Computed values

PBEsol run on TaWGeSi3 (Amm2) finished: unit-cell parameter a = 4.611 angstrom, b = 4.612 angstrom, c-axis length = 8.061 angstrom, volumetric mass density = 10.11 g/cm^3, average distance from each atom to its closest neighbor = 2.651 angstrom, minimum distance between any two atoms = 2.642 angstrom
r2SCAN run on tetragonal ThBiSe (P4/nmm, No. 129), thorium-site zirconium, 1 of 8 replaced finished: unit-cell parameter a = 4.390 angstrom, c-axis length = 8.801 angstrom, change in cell volume per atom = -0.187 %
PBE run on monoclinic GeSn2N4 (Pm, No. 6), nitrogen-site sulfur (site 8 of 8), 1 of 16 replaced finished: unit-cell parameter a = 8.797 angstrom, b = 3.398 angstrom, c-axis length = 8.625 angstrom, ⟨dNN⟩ (dopant site, 3-fold coordination) = 2.458 angstrom, change in cell volume per atom = 4.706 %
PBEsol run on trigonal Zr3CN2 (P-3m1, No. 164), zirconium-site lead (next to 6 N), 1 of 12 replaced finished: unit-cell parameter a = 3.296 angstrom, c-axis length = 8.009 angstrom, ⟨dNN⟩ (dopant site, 6-fold coordination) = 2.459 angstrom, change in cell volume per atom = 3.456 %
PBEsol run on orthorhombic Mg2Hg2STe3 (Pmm2, No. 25) finished: unit-cell parameter a = 4.490 angstrom, b = 9.034 angstrom, c-axis length = 6.147 angstrom, volumetric mass density = 5.758 g/cm^3, average distance from each atom to its closest neighbor = 2.642 angstrom, average distance between Hg and its 4 nearest neighbours = 2.761 angstrom
r2SCAN run on monoclinic Hf2VC3 (P2/m, No. 10), hafnium-site scandium (site 2 of 3), with 12.5% scandium finished: unit-cell parameter a = 5.491 angstrom, b = 3.179 angstrom, c-axis length = 7.775 angstrom, ⟨dNN⟩ (dopant site, 6-fold coordination) = 2.344 angstrom, change in cell volume per atom = -0.090 %
PBE run on FeB-type TiSi (Pnma, No. 62) finished: unit-cell parameter a = 6.534 angstrom, b = 3.647 angstrom, c-axis length = 5.006 angstrom, volumetric mass density = 4.230 g/cm^3, average distance from each atom to its closest neighbor = 2.486 angstrom, minimum distance between any two atoms = 2.406 angstrom; vs measured: a = 6.55, b = 3.64, c = 4.99 Å (published cell of synthetic TiSi, on the paper's own axes), density 4.21 g/cm³ (X-ray)
PBEsol run on stishovite (SiO2), oxygen-site fluorine, 1 of 16 replaced finished: unit-cell parameter a = 4.258 angstrom, c-axis length = 2.722 angstrom, ⟨dNN⟩ (dopant site, 3-fold coordination) = 1.969 angstrom, change in cell volume per atom = 4.522 %
PBEsol run on orthorhombic SiGe (Pmma, No. 51), silicon-site aluminum, 1 of 16 replaced finished: unit-cell parameter a = 3.936 angstrom, b = 3.943 angstrom, c-axis length = 5.569 angstrom, ⟨dNN⟩ (dopant site, 4-fold coordination) = 2.444 angstrom, change in cell volume per atom = 0.769 %
PBEsol run on trigonal GaAl2N3 (P3m1, No. 156) finished: unit-cell parameter a = 3.124 angstrom, c-axis length = 7.650 angstrom
PBE run on cubic W (Im-3m, No. 229) finished: unit-cell parameter a = 3.185 angstrom; vs measured: a = 3.16 Å (bcc, 298 K)
PBE run on Ge-III finished: unit-cell parameter a = 6.013 angstrom, c-axis length = 7.171 angstrom; vs measured: a = 5.93, c = 6.98 Å (γ-Ge, tetragonal, decompressed from β-Ge)
PBEsol run on PbCd2S3 (Imm2) finished: unit-cell parameter a = 4.183 angstrom, b = 13.13 angstrom, c-axis length = 6.016 angstrom, volumetric mass density = 5.310 g/cm^3, average distance from each atom to its closest neighbor = 2.562 angstrom, minimum distance between any two atoms = 2.511 angstrom
r2SCAN run on CsCl-type ThAs finished: unit-cell parameter a = 3.651 angstrom, volumetric mass density = 10.47 g/cm^3, average distance from each atom to its closest neighbor = 3.162 angstrom, average distance between As and its 8 nearest neighbours = 3.162 angstrom
LDA run on wurtzite BP (P63mc) finished: unit-cell parameter a = 3.164 angstrom, c-axis length = 5.250 angstrom
r2SCAN run on rhombohedral Cd3Hg2S5 (R3m, No. 160), sulfur-site bismuth (site 1 of 5), with 20% bismuth finished: unit-cell parameter a = 4.181 angstrom, c-axis length = 54.51 angstrom, ⟨dNN⟩ (dopant site, 4-fold coordination) = 2.908 angstrom, change in cell volume per atom = 7.258 %
PBEsol run on rhombohedral KBe2BO3F2 (R32, No. 155) finished: unit-cell parameter a = 4.431 angstrom, c-axis length = 18.81 angstrom; vs measured: a = 4.427, c = 18.744 Å
LDA run on hexagonal VMoN2 (P63/mmc, No. 194) finished: unit-cell parameter a = 2.779 angstrom, c-axis length = 10.75 angstrom
LDA run on hexagonal MoP (P63/mmc, No. 194) finished: unit-cell parameter a = 3.179 angstrom, c-axis length = 6.360 angstrom, volumetric mass density = 7.572 g/cm^3, average distance from each atom to its closest neighbor = 2.428 angstrom, minimum distance between any two atoms = 2.428 angstrom; vs measured: MoP (hexagonal, P-6m2): density 7.34 g/cm³ (298 K)
PBEsol run on Cu3CdAl8 (Cmmm) finished: unit-cell parameter a = 8.269 angstrom, b = 11.86 angstrom, c-axis length = 4.104 angstrom
PBE run on monoclinic Li2CrO3 (C2/c, No. 15) finished: unit-cell parameter a = 9.022 angstrom, b = 5.796 angstrom, c-axis length = 5.319 angstrom, volumetric mass density = 3.095 g/cm^3, average distance from each atom to its closest neighbor = 1.851 angstrom, β angle of the conventional unit cell = 118.5 degrees
PBE run on delafossite LaCuO2 (R-3m) finished: unit-cell parameter a = 3.866 angstrom, c-axis length = 17.03 angstrom; vs measured: a = 3.83, c = 17.1 Å (diffraction)
r2SCAN run on monoclinic WGeSi (Cm, No. 8), silicon-site gallium (next to 5 Ge and 5 W), 1 of 12 replaced finished: unit-cell parameter a = 8.656 angstrom, b = 3.267 angstrom, c-axis length = 12.68 angstrom, ⟨dNN⟩ (dopant site, 10-fold coordination) = 2.692 angstrom, change in cell volume per atom = 0.446 %
PBE run on orthorhombic TiTaMo4 (Amm2, No. 38) finished: unit-cell parameter a = 4.487 angstrom, b = 3.190 angstrom, c-axis length = 13.54 angstrom
rev-vdW-DF2 run on Ge2SbAlTe5 (P3m1) finished: unit-cell parameter a = 4.183 angstrom, c-axis length = 16.96 angstrom
PBE run on NiFe (R-3m) finished: unit-cell parameter a = 2.512 angstrom, c-axis length = 12.40 angstrom
r2SCAN run on monoclinic In2GaSb3 (Cm, No. 8), antimony-site tellurium (next to 2 Ga and 2 In), 1 of 15 replaced finished: unit-cell parameter a = 7.885 angstrom, b = 13.65 angstrom, c-axis length = 4.569 angstrom, ⟨dNN⟩ (dopant site, 4-fold coordination) = 2.890 angstrom, change in cell volume per atom = 1.638 %
r²SCAN+D3(BJ) run on vulcanite CuTe finished: unit-cell parameter a = 3.195 angstrom, b = 3.978 angstrom, c-axis length = 7.037 angstrom, volumetric mass density = 7.099 g/cm^3, average distance from each atom to its closest neighbor = 2.584 angstrom, mean layer spacing = 7.037 angstrom; vs measured: a = 3.155, b = 4.092, c = 6.956 Å (diffraction, on the paper's own axes), density 7.09 g/cm³ (orthorhombic, 298 K)
PBE+D3(BJ) run on rhombohedral Al2SeS (R3m, No. 160), aluminum-site germanium (next to 1 Al and 3 Se), 1 of 14 replaced finished: unit-cell parameter a = 3.617 angstrom, c-axis length = 23.91 angstrom, ⟨dNN⟩ (dopant site, 4-fold coordination) = 2.464 angstrom, change in cell volume per atom = -1.344 %
PBEsol run on GaTa4Se8 (F-43m) finished: unit-cell parameter a = 10.34 angstrom; vs measured: a = 10.358 Å (293 K, diffraction)
PBEsol run on tetragonal FeCo2 (I4/mmm, No. 139) finished: unit-cell parameter a = 2.462 angstrom, c-axis length = 10.61 angstrom, volumetric mass density = 8.969 g/cm^3, average distance from each atom to its closest neighbor = 2.425 angstrom, minimum distance between any two atoms = 2.407 angstrom
PBEsol run on cubic ReTe2 (Pa-3, No. 205) finished: unit-cell parameter a = 6.497 angstrom, volumetric mass density = 10.69 g/cm^3, average distance from each atom to its closest neighbor = 2.677 angstrom, minimum distance between any two atoms = 2.677 angstrom; vs measured: ReTe2 (orthorhombic, Pbca): density 9.712 g/cm³ (X-ray density)